1. Fr2NaAlCl6 (Fm-3m), (110) surface, 7.3 Å film: DFT-HSE06 surface energy γ 0.20 J/m2
2. Cd2TeSe (P3m1): DFT-HSE06 calculated electronic band gap 1.06 eV
3. Zr2PdAl3 (R-3m): DFT-r2SCAN a-axis length 5.342 Å, c-axis lattice parameter 12.63 Å
4. La2Ag2Al3 (C2/m), Ni substituting for Al (5-fold site), 1 in 12: DFT-r2SCAN a-axis length 10.96 Å, lattice parameter b 4.591 Å, c-axis lattice parameter 6.858 Å, avg. dopant–NN distance (5 neighbors) 2.722 Å, change in average atomic volume -1.156 %
5. PbSn2HgTe4 (Pmmm), point defect Au(Sn), substituted fraction x = 1/8: OFR2 near-Fermi-level density of states (DOS, window half-width ≈ 0.4 eV) 0.336 states/eV per atom
6. Ag4ZnIn2 (C2/m): DFT-PBEsol near-Fermi-level density of states (DOS, window half-width ≈ 0.2 eV) 0.292 states/eV per atom, shear modulus (VRH average) 27.66 GPa, E_Hill 75.03 GPa, Poisson's ratio (Voigt–Reuss–Hill average) 0.356, polycrystalline longitudinal elastic wave velocity v_l 3.663 km/s, isotropic aggregate V_S 1.730 km/s
7. In2Sb4Se4Te5, nanosheet: DFT-PBEsol electron affinity (EA) 4.80 eV
8. FrCrSe2 (R-3m), (11-20) facet, 3.9 Å thin film: DFT-HSE06 (remark: doubtful) E_vac − E_F 3.58 eV
9. Sc10Ga3Bi3 (P-62m), neutral point defect Vac(Bi), 32 atoms per supercell: DFT-r2SCAN mean outward NN displacement Δr around the defect -0.075 Å, largest host-atom relaxation distance 0.135 Å
10. Zr2IrP (P21/m), (0 1 0) facet, 3.8 Å thin film: SG4 near-Fermi-level density of states (DOS, window half-width ≈ 0.2 eV) 0.828 states/eV per atom
11. Ti8Ta (I4/mmm), (1 1 0) facet, 18.4 Å thin film: DFT-r2SCAN near-Fermi-level density of states (DOS, window half-width ≈ 0.2 eV) 1.738 states/eV per atom
12. AsS2, neutral point defect As(S) (next to 1 S) in a sheet, 30 atoms per supercell: DFT-PBEsol vertical height h between the lowest and highest atoms 3.038 Å, largest host-atom relaxation distance 0.190 Å
13. Ag2In2Te3Se (C2): DFT-r2SCAN m_h* (harmonic average over directions) 0.150 m0, shear modulus (VRH average) 14.19 GPa, E_Hill 38.40 GPa, mixing enthalpy with respect to I-42d AgInTe2 and I-42d AgInSe2 6.416 meV atom⁻¹, Poisson's ratio (Voigt–Reuss–Hill average) 0.353, polycrystalline longitudinal elastic wave velocity v_l 3.285 km/s
14. GaAl2BN4 (I-4), (1 0 0) facet, 10.6 Å thin film: mTASK (remark: doubtful: a missing or small moment may come from starting with too little spin, or none) calculated smallest valence-to-conduction band gap at the same k-point 0.285 eV
15. Sr4Au5Ge3 (Cm), neutral point defect Vac(Au) (site 1 of 5), 36 atoms per supercell: DFT-PBEsol (remark: doubtful: the average over energy may be far from the value at the Fermi level itself, and can even change the other way) near-Fermi-level density of states (DOS, window half-width ≈ 0.4 eV) 0.341 states/eV per atom
16. L12 Pt3Sn: r2SCAN+SOC formation enthalpy -0.35 eV per atom [expt.: formation enthalpy = -200 kJ/mol, or -0.52 eV per atom (give or take 0.022, at 298 K, by direct calorimetry)]
17. Cs2NaTiF6 (Fm-3m): DFT-r2SCAN V/N 16.8 Å³/atom [expt.: Cs2NaTiF6 (P-3m1): volume = 17.47 Å³/atom (diffraction)]
18. Ti5TaCo4 (P4/mmm), (110) surface, 6.3 Å film: DFT-r2SCAN (remark: doubtful) near-Fermi-level density of states (DOS, window half-width ≈ 0.2 eV) 0.672 states/eV per atom, near-E_F spin polarization -1.11 %, largest local magnetic moment (spin contribution) 1.355 Bohr magnetons
19. FrAgSnCl2F4 (C2): DFT-PBEsol electron effective mass 0.62 m0
20. In3Se4 (R-3m): optB88-vdW near-Fermi-level density of states (DOS, window half-width ≈ 0.4 eV) 0.225 states/eV per atom
21. Ga5Al3P5As3 (Pm), neutral point defect Ga(As) (site 1 of 3), 32 atoms per supercell: DFT-r2SCAN mean outward NN displacement Δr around the defect 0.029 Å, largest host-atom relaxation distance 0.093 Å
22. CoAl3 (Cmcm), neutral Al-on-Co antisite, 24-atom cell, Al-rich: MS1 (remark: doubtful: it includes the strain energy of another functional's geometry) formation enthalpy 1.00 eV
23. NiAg2Cu4 (R3m): MACE-MPA-0 (machine-learned potential) formation enthalpy 0.12 eV per atom
24. Ti2MnFe (P4/mmm), (110) surface, 6.2 Å film: DFT-r2SCAN (remark: doubtful) calculated electronic band gap 0.00 eV